{"compound": "BiCdK", "space_group": "P4/nmm, #129", "method": "DFT-PBEsol", "remark": "without LO-TO splitting", "top zone-centre optical mode [cm-1]": 131}
{"compound": "NaZnAs", "space_group": "P4/nmm", "method": "PET-OMAD-S (machine-learned potential)", "remark": "without LO-TO splitting", "top zone-centre optical mode [cm-1]": 223}
{"compound": "B1 lithium chloride", "observed": "LiCl (Fm-3m): highest zone-centre phonon = 201 cm⁻¹ (film, far-infrared transmission)", "method": "DFT-PBEsol", "remark": "without LO-TO splitting", "top zone-centre optical mode [cm-1]": 207}
{"compound": "chalcopyrite AGSe", "observed": "highest zone-centre phonon = 254.8 cm⁻¹ (Raman scattering)", "method": "PET-OMAD-S (machine-learned potential)", "remark": "without LO-TO splitting", "top zone-centre optical mode [cm-1]": 234}